{"compound": "Sc4HfTiIn6", "space_group": "I4/mmm", "method": "r²SCAN", "remark": "without LO-TO splitting", "top zone-centre optical mode [1/cm]": 248}
{"compound": "Na2Mg2AsSb", "space_group": "P4mm", "method": "PET-OMat-S (machine-learned potential)", "remark": "without LO-TO splitting", "top zone-centre optical mode [1/cm]": 284}
{"compound": "MgAg2PbSe4", "space_group": "I-42m", "method": "r²SCAN", "remark": "without LO-TO splitting", "top zone-centre optical mode [1/cm]": 281}
{"compound": "AgCuHgSnS4", "space_group": "I-4", "method": "r²SCAN", "remark": "without LO-TO splitting", "top zone-centre optical mode [1/cm]": 334}
{"compound": "wurtzite ZnO", "space_group": "P6_3mc", "system": "+1% uniaxial strain along [1-100]", "method": "optB88-vdW", "remark": "without LO-TO splitting", "top zone-centre optical mode [1/cm]": 546, "experiment": "unstrained ZnO (P63mc): highest zone-centre phonon 551.7 cm⁻¹ (single crystal, 10 K, inelastic neutron scattering)"}
{"compound": "Sn", "space_group": "P2_1/m", "method": "r²SCAN", "remark": "without LO-TO splitting", "top zone-centre optical mode [1/cm]": 203, "experiment": "Sn (β-Sn, I41/amd): highest zone-centre phonon 126.6 cm⁻¹ (Γ5 mode, zero-pressure value of fit to pressure data, Raman spectroscopy)"}
{"compound": "Mg5CdZn4Sn2", "space_group": "I4/mmm", "system": "+0.8% biaxial strain in the (001) plane", "method": "r²SCAN", "remark": "without LO-TO splitting", "top zone-centre optical mode [1/cm]": 243}
{"compound": "MnFe7", "space_group": "Fm-3m", "system": "on the lattice of MnNi7", "method": "GGA-PBEsol", "remark": "doubtful; without LO-TO splitting", "top zone-centre optical mode [1/cm]": 255}
{"compound": "Li3TaO4", "space_group": "C2/m", "system": "-3% biaxial strain in the (001) plane", "method": "GGA-PBEsol", "remark": "without LO-TO splitting", "top zone-centre optical mode [1/cm]": 746}
{"compound": "CsSrIrH6", "space_group": "F-43m", "system": "on the lattice of CsBaIrH6", "method": "GGA-PBEsol", "remark": "without LO-TO splitting", "top zone-centre optical mode [1/cm]": 1981}
{"compound": "BaY4Ca", "space_group": "P4/mmm", "method": "r²SCAN", "remark": "without LO-TO splitting", "top zone-centre optical mode [1/cm]": 162}
{"compound": "Nb6Mo", "space_group": "C2/m", "method": "GFN1-xTB (tight binding)", "remark": "without LO-TO splitting", "top zone-centre optical mode [1/cm]": 172}
{"compound": "HfTi2SiO8", "space_group": "Cmm2", "system": "at 1.5 GPa", "method": "GGA-PBEsol", "remark": "without LO-TO splitting", "top zone-centre optical mode [1/cm]": 832}
{"compound": "TaAl3", "space_group": "P4/mmm", "method": "GGA-PBEsol", "remark": "without LO-TO splitting", "top zone-centre optical mode [1/cm]": 296}
{"compound": "Ba2AuCu", "space_group": "R3m", "system": "+1.2% uniaxial strain along [1-100]", "method": "PET-OMAD-S (machine-learned potential)", "remark": "without LO-TO splitting", "top zone-centre optical mode [1/cm]": 177}
{"compound": "CaN6", "space_group": "Fddd", "method": "r²SCAN", "remark": "without LO-TO splitting", "top zone-centre optical mode [1/cm]": 2190}